Simulation summary

| formula | space group | case | method | remark | result | experimental value |
|---|---|---|---|---|---|---|
| rhombohedral InGaO3 (indium gallium oxide) | R-3, no. 148 | neutral Cu interstitial (Cu_i), 40-atom supercell, elemental reference states | revPBE+D3(BJ) | doubtful: it includes the strain energy of another functional's geometry | formation energy 3.8 eV | - |
| orthorhombic Si8GeCSn6 | Amm2, no. 38 | - | PET-MAD-S 1.6 (machine-learned potential) | - | shear modulus (Hill average) 36.54 GPa; Young's modulus (Hill average) 93.09 GPa; highest zone-centre vibration of the computed cell 528.2 cm⁻¹; energy of mixing from Si4GeSn3 and Si4CSn3 in the Pmm2 structure -4.025 meV/atom | - |
| WC-type NbN | - | (11-20)-oriented surface, t_film = 4.4 Å | PBE | - | density of states within about 0.2 eV of the Fermi level 0.912 states/eV per atom | - |
| monoclinic Ti-Co-Cu compound Ti2CoCu | P2_1/m, no. 11 | (010)-oriented surface, t_film = 9.0 Å | PBEsol | - | work function 3.2 eV | - |
| orthorhombic HfZrO4 (hafnium zirconium oxide) | Pban, no. 50 | - | PET-OMat-S (machine-learned potential) | - | volume 11 Å³ per atom | - |
| D019 ZrNi3 | P63/mmc | - | AM05 | - | density of states within about 0.4 eV of the Fermi level 0.357 states/eV per atom | - |
| normal spinel Zn2SnO4 | Fd-3m | - | PW91 | - | volume 12 Å³ per atom | - |
| orthorhombic Ta2NbP3 (tantalum niobium phosphide) | Amm2, no. 38 | - | PBEsol | - | formation energy -1.1 eV per atom | - |
| rock-salt AgCl | - | (001)-oriented surface, t_film = 8.4 Å | PBE | - | surface energy 0.1 J/m² | - |
| rhombohedral AlH3 (aluminum hydride) | R-3c, no. 167 | (11-20)-oriented surface, t_film = 4.5 Å | PET-MAD-S 1.6 (machine-learned potential) | - | surface energy 0.6 J/m² | - |
| MoSTe | R3m | - | SevenNet-l3i5+D3(BJ) (machine-learned potential) | - | volume 20 Å³ per atom | - |
| CrSb2 | Pnnm | - | MACE-MPA-0 (machine-learned potential) | - | volume 23 Å³ per atom | volume 22.59 Å³/atom (diffraction) |
| rhombohedral CoAuSi4 (cobalt gold silicide) | R-3m, no. 166 | (11-20)-oriented surface, t_film = 5.9 Å | LDA | - | theoretical band gap 0.0 eV | - |
| monoclinic La3LuO6 (lanthanum lutetium oxide) | Cm, no. 8 | neutral O vacancy (V_O) (site 5 of 6), 30-atom supercell, elemental reference states | r2SCAN | doubtful: it includes the strain energy of another functional's geometry | formation energy 6.9 eV | - |
| tetragonal SnCdSe2 (tin cadmium selenide) | P4/mmm, no. 123 | Ga dopant on a Cd site (Ga_Cd), site fraction 1/8 | PBEsol | - | density of states within about 0.4 eV of the Fermi level 0.200 states/eV per atom | - |
| monoclinic InGaAl2Se5S | Pm, no. 6 | - | r2SCAN+D3(BJ) | - | theoretical band gap 1.1 eV | - |
| hexagonal VMoN2 (vanadium molybdenum nitride) | P-6m2, no. 187 | (11-20)-oriented surface, t_film = 5.6 Å | LDA | doubtful: it includes the strain energy of another functional's geometry | surface energy 3.2 J/m² | - |
| hexagonal Pd2Si (palladium silicide) | P-62m, no. 189 | Ga dopant on a Si site (Ga_Si) (site 2 of 2), 11.1% Ga-doped | r2SCAN | - | density of states within about 0.4 eV of the Fermi level 0.247 states/eV per atom | - |
| rhombohedral HfNbCN | R3m, no. 160 | neutral Nb vacancy (V_Nb), 28-atom supercell, elemental reference states | LAK | doubtful: it includes the strain energy of another functional's geometry | formation energy 2.6 eV | - |
| trigonal HgMg3S2Se2 | P3m1, no. 156 | As dopant on a Se site (As_Se) (next to 1 Hg and 3 Mg), 12.5% As-doped | r2SCAN | - | lattice constant a 4.142 Å; lattice constant c 13.60 Å; mean distance from the doped site to its 4 nearest neighbours 2.565 Å; change in volume per atom 0.117 % | - |
| ZrPt2Se3Te3 | - | Sb dopant on a Se site (Sb_Se) (next to 2 Pt and 1 Zr) in a sheet, 11.1% Sb-doped | PBEsol | doubtful | work function 4.6 eV | - |
| orthorhombic ThFe2CSi | Cmcm, no. 63 | (100)-oriented surface, t_film = 7.7 Å | r2SCAN | doubtful: it includes the strain energy of another functional's geometry | surface energy 2.2 J/m² | - |
| orthorhombic ZrMoTi6S16 (zirconium molybdenum titanium sulfide) | Immm, no. 71 | - | GFN1-xTB (tight binding) | doubtful: it relaxed to a cell whose proportions differ from the given one's by over 8% | density of states within about 0.4 eV of the Fermi level 0.629 states/eV per atom; energy of mixing from ZrTi3S8 and MoTi3S8 in the Cmmm structure -5.768 meV/atom | - |
| MnFe3 | P-6m2 | - | SevenNet-0 (machine-learned potential) | - | formation energy -0.1 eV per atom | - |